Simulation summary

| Crystal | Space group | Case | Theory | Magnetic moment [μB per atom] | measured |
|---|---|---|---|---|---|
| FeBi2Se4 | - | sheet | PBE | 0.06 | - |
| Fe4CoNi3 | P4mm | (100) biaxial strain, ε = +1.2% | PBEsol | 1.66 | - |
| LaYCo8B2 | P6/mmm | - | PBE | 0.59 | - |
| NiCo5Pd2 | P3m1 | (0001) biaxial strain, ε = +3% | PBE | 1.24 | - |
| Co5Pt2Cu | P3m1 | (0001) biaxial strain, ε = +0.5% | r2SCAN | 1.21 | - |
| Cu2MnSn | Cmcm | (100) biaxial strain, ε = -1.5% | SCAN | 1.00 | unstrained Cu2MnSn (Fm-3m): saturation moment per atom 1.02 μB (printed as average moment per Mn atom) |
| HfVO4 | Cmmm | (001) biaxial strain, ε = +3% | r2SCAN | 0.17 | - |
| NiFe | R-3m | - | r2SCAN | 1.73 | NiFe (alloy, Fm-3m): saturation moment per atom 1.64 μB (magnetic induction) |
| Y2Fe5Ni5 | Amm2 | (001) biaxial strain, ε = +1% | PBE | 1.14 | - |
| MnFePtNi9 | P4mm | - | r2SCAN | 1.10 | - |
| MnRu2Co | P3m1 | - | r2SCAN | 0.99 | - |
| Mn2CoNiP2 | P2_1/m | - | vdW-DF-cx | 0.84 | - |